Simulation summary

crystal	symmetry	system	experiment	method	remark	result
skippenite (Bi2Se2Te)	R-3m, no. 166	under biaxial strain of +4.5% in the (11-20) plane, other dimensions fixed	unstrained Bi2Se2Te (alloy, R-3m): band gap = 0.25 eV (ARPES at 10-80 K)	HSE06+D3	-	calculated direct band gap 1.501 eV; orientationally averaged effective hole mass (harmonic average) 0.647 m₀; strain energy 20.46 meV/atom; average in-plane stress (σxx + σyy)/2 (tensile > 0) 1.983 GPa
CoPtNiSi3	Pmm2, no. 25	under uniaxial strain of -2.4% in the [100] direction	-	DFT-r2SCAN	-	average volume per atom 13 A^3/atom
Co2WAl2	I4/mmm, no. 139	-	-	RPA@PBEsol	doubtful: it includes the strain energy of another functional's geometry	ΔEf 0.3 eV atom⁻¹
LiH3N3C3Se3Cl	R3m, no. 160	-	-	PBEsol0	-	average volume per atom 18 A^3/atom
Fe3GeO4	I-42m, no. 121	external pressure of 3 GPa	-	DFT-HSE06	not the ground state	calculated energy gap 0.0 eV
C6H14N2Te10	P-1	-2.4% uniaxial strain along [100], other dimensions held	-	rVV10	-	orientationally averaged effective hole mass (harmonic average) 0.729 m₀; strain energy 0.983 meV/atom; uniaxial stress σ (positive in tension) -0.722 GPa
ZrRuSi	Ima2, no. 46	-	-	DFT-r2SCAN	-	average DOS within approximately ±0.4 eV of the Fermi level 0.380 states/eV per atom; ΔE (vs. P-62m phase) -5.30 meV/atom
Nb2VCr	P4/mmm, no. 123	-	-	AM05	-	average DOS within approximately ±0.2 eV of the Fermi level 1.375 states/eV per atom; average vF 4.039 10⁵ m/s
Y3Pd3CdIn2	Amm2	-	-	DFT-PBEsol	-	average volume per atom 21 A^3/atom
InGa6P7	R3, no. 146	-	-	HISS	-	calculated direct band gap 2.931 eV; orientationally averaged effective hole mass (harmonic average) 0.231 m₀
Ca3In2Ge4	C2/m, no. 12	-	-	PET-OMAD-S (machine-learned potential)	-	bulk modulus 48 GPa
TaWAl6	C2/m, no. 12	-	-	DFT-PBEsol	-	average DOS within approximately ±0.2 eV of the Fermi level 0.410 states/eV per atom
LaYSbAs	R3m, no. 160	-	-	WC	-	average DOS within approximately ±0.2 eV of the Fermi level 0.150 states/eV per atom
Fe2PdAl2B2	Cmmm, no. 65	(001) plane strained biaxially by -1.6%	-	HISS	-	magnetic moment 0.6 Bohr magnetons per atom
Pb3MgTeSSe2	C2/m	-	-	DFT-HSE06	-	calculated direct band gap 1.154 eV
OsO4	I-42m, no. 121	external pressure of 1 GPa	-	ωB97X	-	calculated direct band gap 9.689 eV